Calculated properties

Nb3Te2 in I4/mmm, -1.5% uniaxial strain along [110] / rev-vdW-DF2 / D(E) averaged from about 0.2 eV below to about 0.2 eV above E_F: 0.483 states/eV per atom / strain energy: 3.264 meV per atom / tension-positive uniaxial stress: -3.022 GPa
Ag3 Bi1 Se4 in #31 / HSE06 (remark: doubtful: it includes the strain energy of another functional's geometry) / formation energy from the elements: -0.12 eV/atom
Ni4CuAl3 in Pmmm / PBEsol (remark: doubtful: it relaxed to a cell whose proportions differ from the given one's by over 8%) / lowest ω_opt(Γ) (< 0 if imaginary): 115.4 1/cm
ZrTiNi2Si2 in R3m, on the lattice of ZrTiPt2Si2 / PBEsol / K_0: 74 GPa
Cu3Ag3Sn2Sb2 in Pm / HSE06 / atomic volume: 19.7 Å³ per atom
tetragonal barium molybdate(VI) / B3PW91 / calculated band gap E_g: 6.01 eV [expt.: optical gap 4.3 eV (scheelite, powder, solid-state synthesis at 900 C, crystallite size 154 nm, UV-Vis absorption)]
BaSnO3 (barium metastannate) in #148, at 5 GPa / PBEsol / atomic volume: 15.3 Å³ per atom [expt.: BaSnO3 (Pm-3m) at ambient pressure: volume 13.87 Å³/atom (diffraction)]
Cu8 Ga1 in #139 / SCAN+rVV10 / D(E) averaged from about 0.2 eV below to about 0.2 eV above E_F: 0.293 states/eV per atom
Cs4 Mo1 S4 in #215 / PBEsol / max. atomic spin moment m_s: 1.334 μ_B
Si1 Ti1 V1 in #129, on the lattice of HfVSi / HSE06 / D(E) averaged from about 0.2 eV below to about 0.2 eV above E_F: 0.409 states/eV per atom
Bi1 Ca4 Cl1 S2 in #139 / PBEsol / lowest ω_opt(Γ) (< 0 if imaginary): 62.31 1/cm
Cu1 Ni5 Sb2 in #166, R-3m order with 50% unlike pairs / MACE-MPA-0 (machine-learned potential) / relative energy taking the R-3m atomic ordering with 100% unlike-species pairs as zero: 86.20 meV per atom
InSeBr (indium selenobromide) in #156 / PET-OMat-S+D3(BJ) (machine-learned potential) / formation energy from the elements: -0.79 eV/atom
B3 Co6 Ge1 Hf3 Si2 in #42, -2.25% biaxial strain in the (001) plane / r2SCAN / atomic volume: 11.4 Å³ per atom
Au1 Cr1 Mn2 N1 in #123 / PET-OMat-S (machine-learned potential) / lowest ω_opt(Γ) (< 0 if imaginary): 139.8 1/cm
In2 Ni1 Pd1 in #25, -0.5% biaxial strain in the (001) plane / r2SCAN / cell parameter a: 3.198 Å / lattice parameter b: 4.495 Å / cell parameter along the c axis: 13.56 Å / ρ: 10.09 g/cm3 / ⟨d_NN⟩: 2.722 Å / d_min(Ni–first shell): 2.669 Å
C2H8CaN2O4Te2 in #14, at 8 GPa / DD-RSH-CAM / calculated band gap E_g: 4.67 eV
Bi1 Sc1 Zr1 in #139, -1.5% biaxial strain in the (110) plane / r2SCAN / lattice strain perpendicular to the (110) planes: 1.074 %
As4 S3 Te3 in #8, +2.4% biaxial strain in the (001) plane, other dimensions held / HSE06+D3 / calculated band gap E_g: 1.09 eV
Cl1 H3 K2 Pd1 in #38 / r2SCAN / median of the optical transition energies: 6.943 eV
Ge1 Hf1 O3 in #221, at 9 GPa / HSE06 / electron band mass: 0.29 mₑ
D024 TiPt3, +0.5% biaxial strain in the (10-10) plane / r2SCAN / lattice strain perpendicular to the (10-10) planes: -0.411 %
MgZn7S8 in I-42m / PBEsol / atomic volume: 19.6 Å³ per atom
ZrCu4Al8 in I4/mmm / PBEsol (remark: without LO-TO splitting) / ω_max(Γ): 416 1/cm